## orthorhombic ordered Ta₀.₂₅Nb₀.₇₅N (space group Pmm2, No. 25)
r²SCAN results
near-Fermi-level density of states (DOS, window half-width ≈ 0.4 eV): 0.496 states/eV per atom

## monoclinic ordered Hf₀.₅Zr₀.₂₅Ti₀.₂₅O₂ (space group Cm, No. 8), ε_biax = -1% in the (010) plane
r²SCAN results
atomic volume: 13.2 Å³/atom

## hexagonal ReWSe₄ (space group P6̄m2, No. 187)
GGA-PBEsol results
near-Fermi-level density of states (DOS, window half-width ≈ 0.2 eV): 0.568 states/eV per atom
spin polarization P close to the Fermi level: 5.67 %
maximum site-projected spin moment: 0.176 μB

## hexagonal WPI (space group P6̄m2, No. 187)
PBE+D3(BJ) results
atomic volume: 19.5 Å³/atom

## hexagonal ordered Sn₀.₅Si₀.₅C (space group P6̄m2, No. 187)
rSCAN results
remark: doubtful: it includes the strain energy of another functional's geometry
formation energy from the elements: 1.04 eV/atom

## C1b PtMnSb
DFT-LDA results
formation energy from the elements: -0.15 eV/atom

## tetragonal Sn₂LaKO₆ (space group P4/mmm, No. 123)
GGA-PBEsol results
elastic Debye temperature θ_D: 519.0 K

## tetragonal InZn₂AuSe₄ (space group I4̄2m, No. 121)
PET-OMAD-S (machine-learned potential) results
second-order elastic constant C11: 75.61 GPa
second-order elastic constant C12: 52.11 GPa
second-order elastic constant C13: 53.92 GPa
second-order elastic constant C33: 75.44 GPa
second-order elastic constant C44: -6.58 GPa

## orthorhombic ordered Sn₀.₅₆₂₅Si₀.₄₃₇₅ (space group Cmm2, No. 35), +1.6% equibiaxial strain in (001), other strain components zero
GGA-PBEsol results
near-Fermi-level density of states (DOS, window half-width ≈ 0.4 eV): 0.088 states/eV per atom
strain-induced change in total energy: 5.207 meV/atom
⟨σ_∥⟩ (tension positive): 1.983 GPa

## gamma-trisilicon tetranitride, under 1.5 GPa
GGA-PBEsol results
remark: without LO-TO splitting
ω_max(Γ): 960 cm-1
observed: Si3N4 (P63/m) at ambient pressure: highest zone-centre phonon 1047 cm⁻¹ (Raman)

## orthorhombic ordered In₀.₅Ga₀.₅As₀.₅Sb₀.₅ (space group Pmm2, No. 25)
PBE+D3(BJ) results
remark: doubtful: it includes the strain energy of another functional's geometry
formation energy from the elements: -0.13 eV/atom

## tetragonal InPS₄ (space group I4̄, No. 82), ε_[100] = +1%, uniaxial
GGA-PBE results
remark: doubtful
directionally averaged hole effective mass (harmonic mean): 0.954 m0

## ordered Mg₀.₅Cd₀.₅I₂, ultrathin sheet
GGA-PBEsol results
remark: without LO-TO splitting
ω_max(Γ): 247 cm-1

## trigonal CoCrTe₂ (space group P3̄m1, No. 164)
GGA-PBEsol results
density ρ: 7.974 g/cm3
average nearest-neighbor distance: 2.662 Å
cell length a: 4.051 Å
unit cell dimension c: 5.364 Å
average nearest-neighbor distance at the 8-coordinate Co site: 2.662 Å

## γ-MoC (space group P-6m2)
r²SCAN results
near-Fermi-level density of states (DOS, window half-width ≈ 0.2 eV): 0.197 states/eV per atom
⟨v_F⟩: 5.836 10⁵ m/s

## Ge2Ga2Te5 (space group P-3m1)
r²SCAN results
near-Fermi-level density of states (DOS, window half-width ≈ 0.2 eV): 0.336 states/eV per atom

## tetragonal IrNdGe₃ (space group I4mm, No. 107)
GGA-PBEsol results
atomic volume: 19.1 Å³/atom

## monoclinic AlInO₃ (space group C2/m, No. 12)
GGA-PBEsol results
remark: doubtful
directionally averaged hole effective mass (harmonic mean): 0.800 m0

## hexagonal ordered Ge₁.₅Si₁.₅N₄ (space group P6̄, No. 174)
DFT-LDA results
atomic volume: 11.3 Å³/atom

## hexagonal ordered Ge₀.₇₅Si₀.₂₅ (space group P6̄m2, No. 187)
Tersoff (force field) results
atomic volume: 21.9 Å³/atom

## CO2 (space group P6222), at 9 GPa
r²SCAN results
cell length a: 4.192 Å
unit cell dimension c: 4.594 Å
density ρ: 3.136 g/cm3
average nearest-neighbor distance: 1.372 Å
min. C–1NN distance: 1.372 Å
maximum first-shell C–neighbour separation r_max: 1.372 Å
observed: CO2 (solid, Pa-3) at ambient pressure: density 1.56 g/cm³ (solid)

## tetragonal NbZrO₄ (space group P4̄m2, No. 115), ε_biax = +1.5% in the (001) plane
r²SCAN results
cell length a: 3.629 Å
unit cell dimension c: 5.093 Å
density ρ: 6.144 g/cm3
average nearest-neighbor distance: 2.069 Å
min. Zr–1NN distance: 2.083 Å
maximum first-shell Zr–neighbour separation r_max: 2.083 Å

## rock-salt columbium carbide
WC results
atomic volume: 11.1 Å³/atom
observed: volume 11.16 Å³/atom (diffraction)

## rhombohedral ordered NiGa₀.₂₅Al₁.₇₅ (space group R3m, No. 160)
MACE-MPA-0 (machine-learned potential) results
bulk modulus: 106 GPa

## Cs2Cu2TiSe4 (space group P42/mcm)
HSE results
calculated E_gap: 2.23 eV

## orthorhombic V₃HfN₄ (space group Cmmm, No. 65), constrained to the HfTi₃N₄ lattice
GGA-PBE results
remark: doubtful
near-Fermi-level density of states (DOS, window half-width ≈ 0.2 eV): 0.727 states/eV per atom
spin polarization P close to the Fermi level: 43.81 %
maximum site-projected spin moment: 1.194 μB

## trigonal ordered Hg₀.₅Zn₀.₅S₀.₃₇₅Te₀.₆₂₅ (space group P3m1, No. 156)
GGA-PBEsol results
atomic volume: 27.7 Å³/atom

## PbCl2-type thorium disulphide (space group Pnma, No. 62)
r²SCAN results
frequency of the lowest Γ-point optical mode (negative values denote imaginary frequencies): 44.31 cm-1

## rhombohedral HgNa₄P₂ (space group R3̄m, No. 166)
PBE0 results
calculated E_g^dir: 2.459 eV

## trigonal ordered WS₁.₅Se₀.₅ (space group P3m1, No. 156)
r²SCAN+rVV10 results
calculated E_g^dir: 1.490 eV

## Co2PBr (space group P-6m2), -0.5% biaxial strain in the (0001) plane
MACE-MPA-0 (machine-learned potential) results
atomic volume: 15.1 Å³/atom

## AlSiGeTaO8 (space group I-4m2)
r²SCAN results
atomic volume: 10.1 Å³/atom